DFT results

## GaB₄As₅ in Imm2, (100) facet, d_slab = 3.5 Å
r²SCAN results
theoretical Eg (direct): 1.681 eV

## RbNa4I5 in C2/m
HISS+SOC results
theoretical Eg (direct): 4.589 eV

## Ba3GeO in Pnma
sX-LDA results
theoretical Eg (direct): 0.381 eV
lab value: optical gap 0.58 eV (at an unstated temperature, by diffuse reflectance, on a polycrystal)

## SrSeO3 in P21/m
TASK results
theoretical Eg (direct): 4.930 eV